Within AM05, orthorhombic PbZrO3 (Amm2) is found to have a volume of 14.5 Å³ per atom. In experiments on PbZrO3 (Amm2), the volume is 14.36 Å³/atom (diffraction).
orthorhombic HfCoSi (Pnma) was studied in rSCAN, where its density of states within about 0.4 eV of the Fermi level equals 0.644 states/eV per atom.